## ZnS [P3m1], -1% biaxial strain in the (10-10) plane
PET-OMAD-S+D3(BJ) (machine-learned potential) results
remark: without LO-TO splitting
highest optical phonon frequency at Γ: 359 1/cm
measured: unstrained ZnS (F-43m): highest zone-centre phonon = 277 cm⁻¹ (Raman scattering at room temperature)

## chlorogermane (GeH3Cl) [Cmc21, orthorhombic]
HSE06+D3 results
remark: without LO-TO splitting
highest optical phonon frequency at Γ: 2218 1/cm

## PbGa2MgN4 [I-42m, tetragonal]
GGA-PBEsol results
remark: without LO-TO splitting
highest optical phonon frequency at Γ: 596 1/cm

## TaSi2 [Cmcm], on the lattice of ZrSi2
MACE-MPA-0 (machine-learned potential) results
remark: without LO-TO splitting
highest optical phonon frequency at Γ: 271 1/cm

## AgK2Rb2F5 [C2/m]
PET-MAD-S 1.6+D3(BJ) (machine-learned potential) results
remark: without LO-TO splitting
highest optical phonon frequency at Γ: 269 1/cm

## HfCuIn [P63mc]
GGA-PBEsol results
remark: without LO-TO splitting
highest optical phonon frequency at Γ: 219 1/cm

## CuPdCd2P2 [P-6m2, hexagonal]
HSE results
remark: without LO-TO splitting
highest optical phonon frequency at Γ: 341 1/cm

## Al3CuPd2 [P-3m1, trigonal]
PET-OMat-S (machine-learned potential) results
remark: without LO-TO splitting
highest optical phonon frequency at Γ: 275 1/cm

## In5AlP4Sb2 [P3m1]
r²SCAN results
remark: without LO-TO splitting
highest optical phonon frequency at Γ: 423 1/cm

## TiRhCu [C2/c]
PET-OMat-S (machine-learned potential) results
remark: without LO-TO splitting
highest optical phonon frequency at Γ: 271 1/cm

## high-temperature hexagonal barium aluminate, +3.6% shear strain between [1-100] and [0001]
r²SCAN results
remark: without LO-TO splitting
highest optical phonon frequency at Γ: 956 1/cm

## Cd2Zn3Se2Te3 [R3m]
PET-MAD-S 1.6 (machine-learned potential) results
remark: without LO-TO splitting
highest optical phonon frequency at Γ: 225 1/cm

## ε-indium monoselenide
r2SCAN+D3(BJ) results
remark: without LO-TO splitting
highest optical phonon frequency at Γ: 229 1/cm
measured: highest zone-centre phonon = 226 cm⁻¹ (Raman scattering)

## B2NP [P3m1, trigonal], +1% biaxial strain in the (10-10) plane
GFN1-xTB (tight binding) results
remark: without LO-TO splitting
highest optical phonon frequency at Γ: 914 1/cm

## Ni3SbSn2 [P6/mmm]
GGA-PBEsol results
remark: without LO-TO splitting
highest optical phonon frequency at Γ: 250 1/cm

## KZnP [P63/mmc]
DFT-LDA results
remark: without LO-TO splitting
highest optical phonon frequency at Γ: 342 1/cm

## Pt3HfB [Pm-3m, cubic]
AM05 results
remark: without LO-TO splitting
highest optical phonon frequency at Γ: 529 1/cm

## In6P3As2Sb [P-4m2, tetragonal]
r²SCAN results
remark: without LO-TO splitting
highest optical phonon frequency at Γ: 313 1/cm

## Zn4Cu6VTa [I4/mmm, tetragonal]
r²SCAN results
remark: without LO-TO splitting
highest optical phonon frequency at Γ: 280 1/cm

## ZnAu2CaSr [Imm2, orthorhombic]
AM05 results
remark: without LO-TO splitting
highest optical phonon frequency at Γ: 180 1/cm

## Al2In4PSb5 [P3m1, trigonal]
GGA-PBEsol results
remark: without LO-TO splitting
highest optical phonon frequency at Γ: 402 1/cm

## Sr4Pt [P2/m]
rev-vdW-DF2 results
remark: without LO-TO splitting
highest optical phonon frequency at Γ: 136 1/cm

## CuTi3 [Pm-3n, cubic]
MACE-MPA-0 (machine-learned potential) results
remark: without LO-TO splitting
highest optical phonon frequency at Γ: 270 1/cm

## ZnSnSe2 [R3m, rhombohedral], at 4 GPa
r2SCAN+D3(BJ) results
remark: without LO-TO splitting
highest optical phonon frequency at Γ: 261 1/cm